Calculated properties

NbMoSe3S in P3m1, +1.5% biaxial strain in the (0001) plane by PBE+D3(BJ) => electronic density of states at the Fermi level N(EF) 0.516 states/eV per atom, ΔE vs. the undeformed cell 6.168 meV per atom, ⟨σ∥⟩ (tension positive) 3.202 GPa
ordered Mg0.5Cd0.5Cu2O3 in Cm by GGA-PBEsol (remark: doubtful) => atomic volume 12.1 Å^3/atom
IrAl3 in C2/m, on the lattice of NiAl3 by GGA-PBEsol => average nearest-neighbour interatomic distance 2.607 Å, average distance from the Ir site to its 12 nearest neighbors 2.688 Å
thallous chloride in Fm-3m by PET-OMat-S (machine-learned potential) => polycrystalline longitudinal elastic wave velocity vl 2.233 km/s, aggregate shear-wave velocity VS 1.108 km/s, Debye temperature (elastic) 113.5 K [observed: TlCl (CsCl type, Pm-3m): transverse speed of sound = 1.159 km/s (298 K, Hill average from single-crystal constants, ultrasonic pulse); TlCl (Pm-3m): longitudinal speed of sound = 2.26 km/s (298 K); TlCl (cubic, Pm-3m): Debye temperature = 126 K (single crystal)]
InPO4 in P3121 by GGA-PBEsol => static dielectric constant κ 9.7
Cu2CdZnO4 in Pm by GGA-PBE => mean density of states in a window of roughly ±0.2 eV centred on EF 0.816 states/eV per atom, spin polarisation near the Fermi level -21.58 %, largest on-site spin moment 0.221 Bohr magnetons
AuAg9In2 in Cmmm, -1.2% biaxial strain in the (001) plane by PET-OMAD-S (machine-learned potential) => ΔE vs. the undeformed cell 1.542 meV per atom, ⟨σ∥⟩ (tension positive) -1.268 GPa
MoNb in P4/mmm, on the lattice of MoNi by GGA-PBE => mean carrier speed at the Fermi energy 4.778 10⁵ m/s, intraband plasma frequency ωp (isotropic average) 10.42 eV, ωp (basal plane) 10.25 eV, Drude ħω_p (c-axis component) 10.74 eV, orientationally averaged ρλ figure of merit 3.262 10⁻¹⁶ Ω m², bulk resistivity × MFP, basal plane 3.360 10⁻¹⁶ Ω m²
HgS in P63mc, at 12 GPa by PET-OMat-S (machine-learned potential) => atomic volume 22.9 Å^3/atom [observed: HgS (F-43m) at ambient pressure: volume = 25.05 Å³/atom (diffraction)]
Fe in Fm-3m, +0.8% biaxial strain in the (001) plane by GGA-PBEsol (remark: doubtful) => crystallographic density Dx 9.344 g/cm³, average nearest-neighbour interatomic distance 2.406 Å, minimum first-shell distance around Fe 2.406 Å, longest Fe–neighbour distance in the first coordination sphere 2.425 Å, εzz (z normal to the (001) plane) -0.799 % [observed: unstrained Fe (α, bcc, Im-3m): density = 7.87 g/cm³ (298 K)]
SnSiO4 in P2, -1.6% biaxial strain in the (100) plane by GGA-PBEsol => a-axis lattice constant 5.788 Å, lattice constant b 5.192 Å, lattice constant c 8.261 Å, crystallographic density Dx 4.266 g/cm³, average nearest-neighbour interatomic distance 1.725 Å, minimum first-shell distance around Si 1.635 Å
HfSi2O6 in C222, +5.4% shear strain between [100] and [010] by GGA-PBE => conduction-band effective mass 0.60 m0
Mo2SeTe3 in P-6m2, -1% biaxial strain in the (0001) plane by GLLB-SC => theoretical minimum direct band gap 0.783 eV
Pb3GeSn2 in I-4m2, at 3 GPa by PBE+D3(BJ) => atomic volume 34.1 Å^3/atom
zincblende cadmium telluride by Stillinger-Weber (force field) => G_Hill 19.92 GPa, Hill-averaged Young's modulus 51.71 GPa, C11 63.38 GPa, C12 32.25 GPa, C44 23.50 GPa, Poisson's ratio (Voigt–Reuss–Hill average) 0.298 [observed: shear modulus = 14.2 GPa, Young's modulus = 36.5 GPa (polycrystal, 298 K, hot-pressed), C11 = 53.3 GPa (zinc blende), C12 = 36.5 GPa (zinc blende), C44 = 20.18 GPa (single crystal, 300 K), Poisson's ratio = 0.4]
PtSeTe in P3m1 by PBE+D3(BJ) => mean density of states in a window of roughly ±0.2 eV centred on EF 0.339 states/eV per atom, G_Hill 42.53 GPa, Hill-averaged Young's modulus 107.4 GPa, C11 176.7 GPa, C12 59.89 GPa, C13 48.80 GPa
L12 Pt3Ga, -1.5% uniaxial strain along [111] by PET-OMat-S (machine-learned potential) => ΔE vs. the undeformed cell 2.544 meV per atom, uniaxial stress σ (positive in tension) -3.595 GPa
SnCP2H5I3 in Amm2 by PET-OMAD-S (machine-learned potential) (remark: doubtful: it relaxed to a cell whose proportions differ from the given one's by over 8%) => E_form 0.01 eV per atom
ordered MnSn0.5Si0.5 in P-6m2 by PET-OMat-S (machine-learned potential) => E_form -0.06 eV per atom
GaS in Fm-3m by PBE+D3(BJ) (remark: doubtful) => energy difference ΔE with respect to the R-3m phase 199.0 meV per atom
Co2Ni3Si10 in I4/mmm by GGA-PBEsol => a-axis lattice constant 3.774 Å, lattice constant c 26.72 Å, crystallographic density Dx 5.016 g/cm³, average nearest-neighbour interatomic distance 2.300 Å, minimum first-shell distance around Ni 2.305 Å, longest Ni–neighbour distance in the first coordination sphere 2.340 Å
ordered Ca0.5Sr0.5NbO3 in P4/mmm by MACE-MPA-0 (machine-learned potential) => min. optical phonon freq. at Γ (imag. as negative) -157.7 1/cm
PbSc2B2O7 in R32, +1% uniaxial strain along [0001] by PET-OMAD-S (machine-learned potential) => atomic volume 16.6 Å^3/atom
L12 Ni3Fe in Pm-3m by GGA-PBEsol => mean density of states in a window of roughly ±0.2 eV centred on EF 0.740 states/eV per atom, mean carrier speed at the Fermi energy 2.979 10⁵ m/s, spin polarisation near the Fermi level -57.23 %, G_Hill 108.7 GPa, Hill-averaged Young's modulus 281.0 GPa, C11 317.3 GPa [observed: C11 = 246 GPa (298 K)]